Simulation summary

Compound  Space group  Case  Theory  Calculated smallest direct gap [eV]  experiment
beta-indium monoselenide  -  two-dimensional crystal, 1-layer slab  HSE06@PBE  2.341  bulk InSe (P63/mmc): band gap = 1.34 eV (12 K, photoluminescence)
(100)-oriented R-niobium pentoxide surface  -  film thickness 19.4 Å  HSE06@PBE  3.957  bulk Nb2O5 (orthorhombic, Pbam): band gap = 3.5 eV
(100)-oriented hafnium titanate surface  No. 12  film thickness 15.4 Å  PBE  2.519  -
(11-20)-oriented CdSiCTe surface  No. 160  film thickness 7.8 Å  r2SCAN  0.912  -
Hf2ZrSe6  P-31m  sheet, 1 layer  PBE+D3(BJ)  1.301  -
delafossite YCuO2  R-3m  -  HSE06  4.253  -
WMoSe2Te2  Cm  sheet, 2 layers  LDA  1.033  -
(11-20)-oriented Ga<sub>3</sub>AlAs<sub>4</sub> surface  No. 160  film thickness 10.0 Å  PBEsol  1.002  Ga0.75Al0.25As (alloy, F-43m): band gap = 1.81 eV (film, 300 K, direct, reflectivity)